Calculated properties

Calculations on MgLi2GeS4 (space group I-42m) (on the lattice of MgLi2SnS4) with MACE-MPA-0 (machine-learned potential) yield a single-crystal elastic constant C44 of 22.54 GPa, a Hill-averaged Poisson ratio of 0.227, a longitudinal wave velocity of the polycrystalline aggregate of 4.959 km/s, a polycrystalline transverse sound velocity of 2.947 km/s and a Debye temperature from elastic constants of 344.0 K. With r2SCAN meta-GGA, we obtain for LaAg3Sb2 (space group P-3m1) (+1.12% shear strain between [1-100] and [11-20]) a mean nearest-neighbor separation of 2.907 angstrom, a smallest first-neighbour distance of lanthanum of 3.251 angstrom and a longest La–X distance (X = first-shell neighbor) of 3.274 angstrom. Calculations on Ag2GeO3 (space group Imm2) with HSEsol yield a calculated energy band gap of 1.23 eV. Experimentally, Ag2GeO3 (phase not stated) has a band gap of 1.8 eV. With DD-r²SCANH, we obtain for C2H9N11O8 (space group C2/c) a calculated direct band gap of 6.537 eV. With WC, we obtain for TiAl3-type VPt3 a total magnetic moment per atom of 0.12 μB per atom. Experimentally, it has a saturation moment per atom of 0.025 μB (4.2 K, high-field magnetization to 150 kOe). Calculations on Y2FeO4 (space group I4/mmm) (at 6 GPa) with r2SCAN meta-GGA yield a density of electronic states g(E) within roughly 0.2 eV on either side of the Fermi level of 0.267 states/eV per atom, a spin polarisation in the vicinity of the Fermi level of -37.12 % and a maximum local spin moment of 2.705 μ_B. Calculations on Ni2MnTaO6 (space group R3) with DFT (PBEsol) yield an enthalpy of formation of -1.66 eV/atom. With DFT (PBEsol), we obtain for La2YLi3O6 (space group C2/m) a harmonic mean of the directional hole effective masses of 2.284 m_0. With DFT (PBEsol), we obtain for MnFe3PtNi3 (space group Cm) (remark: not the ground state) a density of electronic states g(E) within roughly 0.2 eV on either side of the Fermi level of 1.266 states/eV per atom, a spin polarisation in the vicinity of the Fermi level of 0.77 % and a maximum local spin moment of 2.520 μ_B. With BEEF-vdW, we obtain for CdZn2O3 (space group P3m1) (+1.5% biaxial strain in the (10-10) plane) an atomic volume of 14.2 Å³ per atom. Calculations on Ti3MoRu3Co (space group P4mm) with CHGNet 0.3.0 (machine-learned potential) yield a GH of 23.15 GPa, a VRH-averaged elastic modulus E of 66.77 GPa, a single-crystal elastic constant C11 of 226.0 GPa, a single-crystal elastic constant C12 of 192.4 GPa, a single-crystal elastic constant C13 of 173.4 GPa and a single-crystal elastic constant C33 of 205.9 GPa. Calculations on La5Ag4Sn (space group P4/mmm) (+2.25% shear strain between [110] and [001]) with PET-OMat-S (machine-learned potential) yield a strain energy per atom of 0.895 meV per atom and a σ_shear of 0.443 GPa. Calculations on Mn2CoNi3 (space group Cmmm) with SOGGA yield a density of electronic states g(E) within roughly 0.2 eV on either side of the Fermi level of 1.193 states/eV per atom, a spin polarisation in the vicinity of the Fermi level of 35.98 % and a maximum local spin moment of 2.702 μ_B. Calculations on 2H delafossite silver aluminium oxide (+2.4% biaxial strain in the (11-20) plane) with r2SCAN meta-GGA yield a calculated energy band gap of 1.62 eV. In experiments on unstrained AgAlO2 (Pna21), the band gap is 2.83 eV. Calculations on ScCo3B2 (space group P6/mmm) with DFT-LDA yield an atomic volume of 9.7 Å³ per atom. When it is measured, the volume is 10.27 Å³/atom (diffraction). With DFT (PBEsol), we obtain for NbWAl6 (space group C2/m) a density of electronic states g(E) within roughly 0.2 eV on either side of the Fermi level of 0.431 states/eV per atom.